With rev-vdW-DF2, we obtain for a 2D slab of CdCl2-type CoCl₂ (4 layers thick) a largest atomic spin magnetic moment of 2.481 μ_B.
With r2SCAN+rVV10, we obtain for a 2D slab of rhombohedral Ti₂Cl₃Br₃ (space group R3) (1 monolayer) a largest atomic spin magnetic moment of 0.878 μ_B.
Calculations on orthorhombic KFeCl₃ (space group Pnma) with DFT (LDA) yield a largest atomic spin magnetic moment of 3.465 μ_B. In experiments on it, the ordered moment is 4.1 μB (for Fe, 4.2 K, neutron diffraction).
Calculations on a neutral Va_{F} center (site 4 of 4) in tetragonal CsAs₄F₁₃ (space group I4̄) (36-atom supercell) with DFT-PBEsol (remark: doubtful) yield a largest atomic spin magnetic moment of 0.133 μ_B.
With DFT-PBEsol, we obtain for rhombohedral NiO (space group R3̄m) a largest atomic spin magnetic moment of 1.261 μ_B. In experiments on it, the ordered moment is 2 μB (rhombohedral, for Ni, neutron diffraction).
Calculations on a N_{S} center (site 1 of 3) in trigonal Sn₂PtS₆ (space group P3̄m1) (1 out of 24) with PBE+D3(BJ) yield a largest atomic spin magnetic moment of 0.523 μ_B.
Calculations on a neutral Va_{P} center in cubic Al₃InP₄ (space group P4̄3m) (32-atom supercell) with rev-vdW-DF2 yield a largest atomic spin magnetic moment of 0.047 μ_B.
With DFT-PBEsol, we obtain for monoclinic CuCrO₂ (space group C2/m) a largest atomic spin magnetic moment of 2.661 μ_B. In experiments on CuCrO2 (R-3m), the ordered moment is 2.8 μB (for Cr, give or take 0.2, the largest moment of an elliptical helix, at 5 K, by neutron diffraction, on a single crystal).
With DFT-r2SCAN, we obtain for YNiO3 (space group Pnma) a largest atomic spin magnetic moment of 0.963 μ_B. When YNiO3 (phase not stated) is measured, the ordered moment is 1.4 μB (for Ni, Ni2+ site, expanded octahedra, neutron diffraction).
With HSEsol, we obtain for monoclinic Ba₂SbVO₆ (space group Pm) a largest atomic spin magnetic moment of 0.509 μ_B.
Calculations on a 2D slab of VCrO₂Cl₂ with DFT-PBEsol yield a largest atomic spin magnetic moment of 2.876 μ_B.
With DFT-PBE, we obtain for Be substituting for B in calcite-type ScBO3 (space group R-3c) (1 in 6) a largest atomic spin magnetic moment of 0.130 μ_B.
With DFT-PBEsol, we obtain for a neutral Y_{Mg} center in hexagonal MgY₂Te₄ (space group P6̄m2) (28-atom supercell) a largest atomic spin magnetic moment of 0.136 μ_B.
Calculations on tetragonal Sc₂MnSe₄ (space group I4₁/amd) with DFT (LDA) yield a largest atomic spin magnetic moment of 4.321 μ_B. In experiments on Sc2MnSe4 (Fd-3m), the ordered moment is 3.57 μB (for Mn, 1.25 K, neutron powder diffraction).
Calculations on orthorhombic CsGdCdTe₃ (space group Cmcm) with DFT-PBEsol yield a largest atomic spin magnetic moment of 6.907 μ_B.
With DFT-r2SCAN, we obtain for a neutral Hᵢ center in tetragonal HfZrSi₂O₈ (space group I4̄m2) (36-atom supercell) (remark: doubtful: differences from other cells or methods may come from unequal k-meshes, smearings or other settings) a largest atomic spin magnetic moment of 0.296 μ_B.
Calculations on a neutral Va_{Y} center (6-fold site) in hexagonal Y₂SSe₂ (space group P6̄m2) (biaxially strained by -1% in the (0001) plane (ordered-cell indices), supercell of 35 atoms) with DFT-PBE yield a largest atomic spin magnetic moment of 0.177 μ_B.
With DFT (LDA), we obtain for triclinic Ti₂NbVO₈ (space group P1) (remark: doubtful: the moment doesn't fit the electron count, so bands are partly filled on this k-mesh) a largest atomic spin magnetic moment of 1.014 μ_B.
Calculations on rhombohedral LaCrO₃ with revPBE yield a largest atomic spin magnetic moment of 2.185 μ_B. Experiment gives LaCrO3 (Pnma) an ordered moment of 2.8 μB (powder, for Cr, neutron diffraction).
Calculations on a Se_{Cl} center in rhombohedral Rb₂Cs₂PCl (space group R3̄m) (1 out of 4) with DFT-PBE yield a largest atomic spin magnetic moment of 0.089 μ_B.
Calculations on a neutral Va_{Na} center (site 1 of 2) in γ-Na₂Ti₃Cl₈ (26-atom supercell) with DFT-r2SCAN yield a largest atomic spin magnetic moment of 0.139 μ_B.
Calculations on a N_{O} center (site 3 of 4) in monoclinic Ge₃SiO₈ (space group P2/m) (3.12% N substitution) with DFT-PBE (remark: doubtful) yield a largest atomic spin magnetic moment of 0.564 μ_B.
Calculations on Ba2CoO4 (space group Pnma) with DFT-PBEsol (remark: not the ground state) yield a largest atomic spin magnetic moment of 2.736 μ_B. In the lab, Ba2CoO4 (monoclinic, P21/c) shows an ordered moment of 2.69 μB (single crystal, for Co, 5 K, single-crystal neutron diffraction).
With DFT-r2SCAN, we obtain for a (112̄0)-oriented surface of rhombohedral NaCoOTe (space group R3m) (9.8-Å-thick slab) (remark: doubtful: the cells may differ in a second way, such as a distortion that only some of them made, so their differences needn't come from the stated change) a largest atomic spin magnetic moment of 2.153 μ_B.
With DFT-HSE06, we obtain for CrCl3 (space group C2/m) a largest atomic spin magnetic moment of 3.005 μ_B. Experimentally, CrCl3 (vacancy-ordered CdCl2 type) has an ordered moment of 3 μB (for Cr).
Calculations on orthorhombic MnNiF₄ (space group Cmmm) with RPBE yield a largest atomic spin magnetic moment of 4.462 μ_B.
With PBEsol+U, we obtain for cubic KRbMn₂F₆ (space group Fm3̄m) (remark: not the ground state) a largest atomic spin magnetic moment of 4.528 μ_B.
With DFT-r2SCAN, we obtain for a neutral Va_{Cl} center in demicheleite-(Cl) (BiSCl) (space group Pnma) (24-atom supercell) a largest atomic spin magnetic moment of 0.146 μ_B.
Calculations on Ba2H6CoO6 (space group P21/c) with DFT-PBE yield a largest atomic spin magnetic moment of 2.436 μ_B.
With DFT (LDA), we obtain for a 2D slab of molysite (FeCl₃) (space group R3̄) (2 layers thick) (remark: not the ground state) a largest atomic spin magnetic moment of 3.672 μ_B.
Calculations on a (111)-oriented surface of cubic Fe₃Ge (space group Pm3̄m) (6.2-Å-thick slab) with DFT-PBE yield a largest atomic spin magnetic moment of 2.285 μ_B.
With DFT-PBEsol, we obtain for a N_{O} center in 1T-Li₂MnO₂ (8.33% N substitution) (remark: doubtful: differences from other cells or methods may come from unequal k-meshes, smearings or other settings) a largest atomic spin magnetic moment of 3.971 μ_B.